Computed values

crystal	symmetry	system	theory	remark	volume [Å³ per atom]	measured
LuTiSn	P4/nmm	-	DFT-PBEsol	-	22.2	-
InGaB₂N₄	Amm2	+2.4% uniaxial strain along [010]	DFT (r2SCAN)	-	9.4	-
Sr₃Sc₄O₉	R-3m	-	TM	-	13.9	-
TiMnGa₂	P4/mmm	-	DFT (r2SCAN)	doubtful	14.8	-
HfIr₂Ga	I4/mmm	-	MS0	-	15.2	-
Cd4SnSb	P4/mmm	-	vdW-DF2	-	33.0	-
α-yttrium fluorosulfide	-	-	DFT (r2SCAN)	-	16.2	YSF (P63/mmc): volume 19.75 Å³/atom (diffraction)
CsCdP	P6₃/mmc	-	hybrid DFT (HSE06)	-	33.0	-